Calculated properties

We ran DFT-PBE on a (11-20) film of In2GaAs3 (about 11 Å thick ({110} on the underlying cubic axes), with P for the outermost As) and found that its calculated minimum direct energy gap is 0.672 eV.

We ran DFT-PBEsol on ordered Sc0.75Al0.25N(11-20) surface (R-3m) (7.8 Å thin film) (remark: doubtful: the gap is so narrow that the bands may be crossed or inverted) and found that its calculated minimum direct energy gap is 0.227 eV.

When W2MoS3Se3 (Cm) is calculated with DFT-HSE06, the calculated minimum direct energy gap is 1.833 eV.

We ran DFT-PBE on scandium indium nitride (Sc5InN6) (Cmmm) and found that its calculated minimum direct energy gap is 0.523 eV.

When SnGeSeTe(11-20) surface (R3m) (8.4 Å thin film) is calculated with HSE06@PBE, the calculated minimum direct energy gap is 1.088 eV.

We ran DFT-PBE on the (10-10) surface of gallium vanadium carbide (GaVC2) (P63mc) (5.7 Å thin film) and found that its calculated minimum direct energy gap is 0.809 eV.

When the (100) surface of monoclinic ZrO2 (P21/c) (5.1 Å film) is calculated with PBE0@PBE, the calculated minimum direct energy gap is 5.988 eV. Experimentally, bulk ZrO2 (monoclinic, P21/c) has a smallest direct gap of 5.3 eV (electron energy loss spectroscopy).

We ran PBEsol+D3(BJ)-ATM+SOC on rhombohedral tungsten disulfide and found that its calculated minimum direct energy gap is 1.766 eV. In the lab, it shows a smallest direct gap of 2.06 eV (3R, 77 K, A exciton transition energy, exciton binding not added).

We ran DFT-HSE06 on SnPtS2Se2 (Pm) and found that its calculated minimum direct energy gap is 1.091 eV.

When ordered Sb2Se1.5Te1.5 (Pm) is calculated with DFT (LDA), the calculated minimum direct energy gap is 0.463 eV.

When the (010) surface of CdBiS2Br (C2/m) (8.0 Å film) is calculated with DFT-PBEsol, the calculated minimum direct energy gap is 1.946 eV.

We ran PBE0@PBE on a sheet of BiSbTe3 (C2/m) (1 layer) and found that its calculated minimum direct energy gap is 1.978 eV.

When GaSBr (Pmmn) is calculated with HSE06@PBE, the calculated minimum direct energy gap is 2.271 eV.

We ran DFT-r2SCAN on ordered InP0.8As0.2 (I-4m2) and found that its calculated minimum direct energy gap is 0.639 eV.

When Ir2SbAsS2 (P21) is calculated with HSE06@PBE, the calculated minimum direct energy gap is 2.368 eV.

We ran HSEsol on ordered Hf0.5Ti0.5O2(100) surface (C2) (7.3 Å thin film) and found that its calculated minimum direct energy gap is 4.692 eV.